First-principles data

- tetragonal ScInN₂ [P4/nmm], (2,2) superlattice: DFT (PBE) hole effective mass (harmonic mean over directions) 0.516 mₑ
- HfOS [P213]: DFT-LDA hole effective mass (harmonic mean over directions) 0.580 mₑ
- trigonal BaSb₂O₆ (barium antimonate) [P3̄1m]: PBE+D3(BJ) (remark: doubtful) hole effective mass (harmonic mean over directions) 2.381 mₑ
- orthorhombic MgZnSSe [Pmm2], +2.4% biaxial strain in (010), no Poisson relaxation: PW91 hole effective mass (harmonic mean over directions) 0.416 mₑ, E_strained − E_unstrained 10.14 meV per atom, avg. in-plane stress (+ = tension) 2.710 GPa
- ferroelectric lithium niobate, under 8 GPa: AM05 (remark: doubtful) hole effective mass (harmonic mean over directions) 1.681 mₑ
- tetragonal Ga₃AlP₄ [I4̄2m]: GLLB-SC hole effective mass (harmonic mean over directions) 0.280 mₑ
- rutile germanium dioxide, under 1.5 GPa: r2SCAN+D3(BJ) hole effective mass (harmonic mean over directions) 1.284 mₑ
- MgZnO2 [P-6m2], -3% biaxial strain in the (0001) plane, other dimensions held: PBEsol+U hole effective mass (harmonic mean over directions) 1.072 mₑ, E_strained − E_unstrained 23.84 meV per atom, avg. in-plane stress (+ = tension) -12.49 GPa
- rhombohedral CaCN₂ (calcium cyanamide) [R3̄m]: DFT (PBE) hole effective mass (harmonic mean over directions) 0.863 mₑ
- cubic BAs [F-43m], at 12 GPa: GFN1-xTB (tight binding) hole effective mass (harmonic mean over directions) 0.202 mₑ
- cubic AlB₃N₄ [P4̄3m]: DFT (PBEsol) hole effective mass (harmonic mean over directions) 0.655 mₑ, shear modulus (VRH average) 243.9 GPa, polycrystalline Young's modulus (Hill) 582.1 GPa, elastic constant C11 559.7 GPa, elastic constant C12 194.2 GPa
- trigonal BaMg₂Sb₂ [P3̄m1], at the lattice parameters of BaMg₂Bi₂: GLLB-SC hole effective mass (harmonic mean over directions) 0.277 mₑ
- trigonal MgZnSe₂ [P3m1], +2% biaxial strain in (0001), no Poisson relaxation: DFT (PBEsol) hole effective mass (harmonic mean over directions) 0.377 mₑ, E_strained − E_unstrained 6.918 meV per atom, avg. in-plane stress (+ = tension) 2.298 GPa
- trigonal HfAlCN [P3m1]: r2SCAN meta-GGA hole effective mass (harmonic mean over directions) 0.274 mₑ
- tetragonal Ga₂AlAs₃ [I4̄m2], [100] axis strained uniaxially by +2.25%: revPBE+D3(BJ) hole effective mass (harmonic mean over directions) 0.126 mₑ
- β-cristobalite SiO2 [I-42d], +2% uniaxial strain along [001], other dimensions held: r2SCAN meta-GGA hole effective mass (harmonic mean over directions) 2.952 mₑ
- tetragonal GaAl₂P₂As [I4̄m2]: BLYP+D3 hole effective mass (harmonic mean over directions) 0.251 mₑ, shear modulus (VRH average) 47.49 GPa, polycrystalline Young's modulus (Hill) 116.9 GPa, elastic constant C11 144.3 GPa, elastic constant C12 20.87 GPa
- B1 lithium fluoride: GLLB-SC (remark: doubtful) hole effective mass (harmonic mean over directions) 1.000 mₑ
- zinc blende aluminum phosphide [F4̄3m], -0.5% (001) biaxial strain: revPBE+D3 hole effective mass (harmonic mean over directions) 0.347 mₑ, E_strained − E_unstrained 0.417 meV per atom, avg. in-plane stress (+ = tension) -0.654 GPa
- NaCl-type calcium selenide: r2SCAN meta-GGA hole effective mass (harmonic mean over directions) 0.432 mₑ
- rhombohedral ScAlN₂ [R3m], [11̄00] axis strained uniaxially by -1.6%: DFT-LDA (remark: doubtful) hole effective mass (harmonic mean over directions) 2.181 mₑ
- cubic zinc telluride, under 1.5 GPa: DFT (PBEsol) hole effective mass (harmonic mean over directions) 0.190 mₑ, shear modulus (VRH average) 24.30 GPa, polycrystalline Young's modulus (Hill) 64.02 GPa, elastic constant C11 79.14 GPa, elastic constant C12 48.17 GPa; vs observed: ZnTe (F-43m): Young's modulus 61 GPa (literature aggregate value); ZnTe (F-43m) at ambient pressure: shear modulus 23.4 GPa, C12 40.7 GPa (300 K); ZnTe (cubic, F-43m) at ambient pressure: C11 71.34 GPa (single crystal, 298 K, constant E); ZnTe (zincblende, F-43m) at ambient pressure: hole mass 0.65 m_e (300 K)
- HfSiC2 [P3m1], +1.6% biaxial strain in the (0001) plane, other dimensions held: optB88-vdW hole effective mass (harmonic mean over directions) 1.529 mₑ, E_strained − E_unstrained 7.631 meV per atom, avg. in-plane stress (+ = tension) 5.532 GPa
- rutile tin dioxide, under 12 GPa: revPBE+D3 hole effective mass (harmonic mean over directions) 1.432 mₑ